| Crystal | Symmetry | Case | Method | Remark | Volume [Å³/atom] | observed |
|---|---|---|---|---|---|---|
| Pb$_3$HfNb$_2$O$_9$ | Cmmm | at 6 GPa | SevenNet-0 (machine-learned potential) | - | 14 | - |
| GeSi3 | P-4m2 | -3% biaxial strain in the (001) plane | PBEsol | - | 20 | - |
| γ-TiCu | P4/nmm | - | PBEsol | - | 14 | volume 14.22 Å³/atom (diffraction) |
| TlNaCl$_2$ | R$\bar{3}$m | - | PET-OMAD-S (machine-learned potential) | - | 27 | - |
| ordered Sc$_{0.5}$In$_{0.5}$N | R$\bar{3}$m | - | PBE | - | 12 | - |
| ordered Sn$_{0.5}$Ge$_{0.25}$Si$_{0.25}$ | P3m1 | - | PBE | - | 29 | - |
| ordered Sn$_{0.6}$Si$_{0.4}$ | Cm | -1% biaxial strain in the (001) plane | SevenNet-0 (machine-learned potential) | - | 29 | - |
| MoSi$_2$ | P6/mmm | - | PET-MAD-S 1.6 (machine-learned potential) | - | 14 | MoSi2 (I4/mmm): volume 13.42 Å³/atom (diffraction) |
| Fe2CoZn | P4/mmm | - | PET-OMat-S (machine-learned potential) | - | 12 | - |
| GeSe$_2$ | I$\bar{4}$2d | - | PET-OMat-S (machine-learned potential) | - | 30 | - |
| Ta$_3$CN$_2$ | Amm2 | +1% biaxial strain in the (010) plane | PBE | - | 12 | - |
| ordered In$_{0.5}$Al$_{0.5}$Sb | P$\bar{4}$m2 | at 8 GPa | LDA | - | 27 | - |
| ordered InP$_{0.5}$As$_{0.5}$ | Cm | - | LDA | - | 26 | - |
| Au | - | at 2 GPa | EAM (force field) | - | 17 | Au (Fm-3m) at ambient pressure: volume 16.96 Å³/atom (diffraction) |
| ordered Sc$_{0.5}$Al$_{0.5}$N | P3m1 | - | PET-OMAD-S (machine-learned potential) | - | 12 | - |
| BSb | Pm$\bar{3}$m | - | RPBE | - | 17 | - |
| HfZrO4 | Pc | - | SevenNet-l3i5 (machine-learned potential) | - | 12 | - |
| LaPt$_2$GeGa | Pmm2 | - | PET-MAD-S 1.6 (machine-learned potential) | - | 19 | - |
| TaNb$_2$N$_3$ | P$\bar{6}$m2 | -1.5% biaxial strain in the (0001) plane | PET-OMat-S (machine-learned potential) | - | 11 | - |
| C16 Zr$_2$Ni | I4/mcm | -4.5% uniaxial strain along [100] | r2SCAN | - | 18 | unstrained Zr2Ni (I4/mcm): volume 18.47 Å³/atom (diffraction) |
| Lu4Sb2O | I4/mmm | - | MACE-MPA-0 (machine-learned potential) | doubtful: it relaxed to a cell whose proportions differ from the given one's by over 8% | 22 | - |
| BaPbSr2Hf4O12 | I4/mmm | -0.5% biaxial strain in the (001) plane | PBE | - | 14 | - |
| PbGe$_9$ | R3m | - | PBE | - | 26 | - |
| ordered Zr$_{0.5}$Ti$_{0.5}$PdSi$_2$ | Pm | +1% biaxial strain in the (100) plane | PBEsol | - | 16 | - |
| TaNbMoP$_3$ | R3 | - | SevenNet-0 (machine-learned potential) | - | 16 | - |
| Co$_2$Pt$_3$Ni$_3$ | Pmmm | - | PBEsol | - | 12 | - |
| ordered Cd$_{0.5}$Hg$_{0.5}$Se | P$\bar{4}$m2 | at 4 GPa | PBEsol | - | 27 | - |
| ordered Ga$_{0.5}$Al$_{0.5}$N | Cm | - | PBEsol | - | 11 | - |
| GeBi$_2$SeTe$_3$ | Imm2 | - | LDA | - | 31 | - |
| GaSc$_5$N$_6$ | Amm2 | -0.5% biaxial strain in the (001) plane | PET-OMAD-S (machine-learned potential) | - | 13 | - |
| CrTaN$_2$ | P4/mmm | - | PBEsol | - | 10 | - |
| NaSb | P2$_1$/c | - | PBEsol | - | 29 | volume 29.80 Å³/atom (diffraction) |